DFT results

Task: estimate the r2SCAN+rVV10 result for trigonal BiYAsI₃ (space group P3).
Answer: K0 13 GPa

Q: What does r2SCAN+D4 give for monoclinic SbPSeS₂ (space group P2₁/c)?
A: The G is 13 GPa and the Young's modulus is 32 GPa.

Task: estimate the r2SCAN meta-GGA result for trigonal ZrSr₃Si₂O₉ (space group P-3m1).
Answer: K0 197 GPa

Task: estimate the r2SCAN meta-GGA result for trigonal Ta₃IrLa₂O₁₂(20-21) surface (space group P-31m).
Answer: surface energy γ 0.99 J/m²

Task: estimate the a Pourbaix diagram (r2SCAN, with tabulated energies of ions and oxides) result for SrCaO2 (space group P4/mmm) (pH: 7).
Answer: ΔG_pbx (pH 7, 1.23 V) 0.92 eV per atom, fraction of non-O, non-H atoms dissolved or released as gas at pH 7 and 1.23 V 100 % and volume of O-bearing solid corrosion products normalized to the volume of material consumed (pH 7, 1.23 V) 0.0

Task: estimate the DD-r2SCANH result for alpha-magnesium orthosilicate.
Answer: smallest vertical gap relative to the band gap Eg, both from DD-r2SCANH 0.00 eV

Task: estimate the PBEsol against the same mixture relaxed again result for trigonal Zr₅N₆ (space group P-3m1) (compare: mixture).
Answer: formation energy with respect to competing phases (PBEsol) 68 meV per atom

Q: What does r2SCAN meta-GGA give for rhombohedral Ti₈Au₃N₆ (space group R3m)?
A: The E_form is -1.51 eV per atom.

Task: estimate the HSE06 hybrid DFT result for Be3WN4 (space group Pmn21).
Answer: average volume per atom 8.8 Å^3/atom

Task: estimate the r2SCAN meta-GGA result for the (100) surface of Cu5Au4Si (space group Cmmm).
Answer: work function 4.85 eV

Q: What does r2SCAN meta-GGA give for the (01-1) surface of TaNb38O40 (space group P1)?
A: The surface energy γ is 1.90 J/m².

Task: estimate the r2SCAN+rVV10 result for tetragonal ordered In₀.₅Al₀.₅Sb(112) surface (space group P-4m2).
Answer: surface energy γ 0.64 J/m²

In the lab, Ta3N5 (Cmcm) shows a formation enthalpy of -849.8 kJ/mol, or -1.101 eV/atom (powder, high-temperature oxide melt drop solution calorimetry).
Q: What does r2SCAN+rVV10 give for anosovite-type tantalum(V) nitride?
A: The E_form is -1.32 eV per atom.

Q: What does r2SCAN meta-GGA give for rhombohedral Al₁₂Ag (space group R-3)?
A: The K0 is 94 GPa.

Task: estimate the r2SCAN meta-GGA result for CaLu3CuAu3Si4 (space group P63/mmc).
Answer: net spin moment 0.00 Bohr magnetons per atom

Task: estimate the r2SCAN meta-GGA result for the (211) surface of cubic strontium molybdate(IV).
Answer: work function 3.69 eV

Task: estimate the r2SCAN+rVV10 result for monoclinic Ti₉Ba₂Sb₉ (space group Cm).
Answer: maximum on-site magnetic moment 0.59 μ_B, magnetisation μ0M 0.00 T, unsigned degree of spin polarisation at EF 0.00 % and ferromagnetic stabilization energy relative to the lowest competing magnetic order -13 meV per magnetic atom

Q: What does HSE06 hybrid DFT give for monoclinic ordered CsIn₀.₅Ga₀.₅Te₀.₅S₁.₅ (space group C2/c)?
A: The calculated band-gap energy is 3.17 eV.

Q: What does r2SCAN meta-GGA give for the (-111) surface of TlCaPb2SnV3O12 (space group P-1)?
A: The surface energy γ is 0.37 J/m².

Q: What does r2SCAN meta-GGA give for orthorhombic AlPtO₄ (space group Cmmm)?
A: The G is 113 GPa and the Young's modulus is 293 GPa.

Q: What does r2SCAN meta-GGA give for cubic Ni₃CoZr₄Ge₄ (space group P-43m)?
A: The density is 7.32 g/cm³, the decomposition energy (negative if stable) is 43 meV per atom, the E_coh per atom is 5.52 eV per atom and the DOS at the Fermi level is 0.27 per eV per atom.

Q: What does r2SCAN+rVV10 give for NaGaSe2 (space group Fdd2)?
A: The average volume per atom is 25.0 Å^3/atom.

Task: estimate the r2SCAN meta-GGA result for the (20-21) surface of Mo2Tc2C3 (space group P-6m2).
Answer: surface energy γ 3.28 J/m²

Task: estimate the r2SCAN+rVV10 result for Ti2VO6 (space group C2/m).
Answer: K0 185 GPa

Q: What does r2SCAN meta-GGA give for Nb5C4N (space group I4/m)?
A: The E_form is -0.75 eV per atom.

Q: What does r2SCAN meta-GGA give for Lu7InCr12O48 (space group C2)?
A: The average volume per atom is 13.3 Å^3/atom.

Task: estimate the HSE06 hybrid DFT result for Mg5InRhSn11O30 (space group Cm).
Answer: average volume per atom 13.0 Å^3/atom

Task: estimate the r2SCAN meta-GGA result for BaHf6Ta2Sb4S24 (space group P-31m).
Answer: E_form -1.27 eV per atom

Task: estimate the r2SCAN meta-GGA result for trigonal Al₂Os₂FeSc(10-10) surface (space group P-3m1).
Answer: surface energy γ 2.25 J/m²

Q: What does r2SCAN meta-GGA give for cubic AlPt₂Mg (space group Fm-3m)?
A: The density is 12.37 g/cm³, the decomposition energy (negative if stable) is 54 meV per atom, the E_coh per atom is 5.14 eV per atom and the DOS at the Fermi level is 0.37 per eV per atom.

Task: estimate the r2SCAN+D4 result for monoclinic Nb₂S (space group C2/m).
Answer: net spin moment 0.00 Bohr magnetons per atom

Task: estimate the HSE06 hybrid DFT result for Y5Bi18IrO36 (space group P-3).
Answer: calculated lowest direct bandgap 2.52 eV and calculated band-gap energy (incl. SOC) 1.96 eV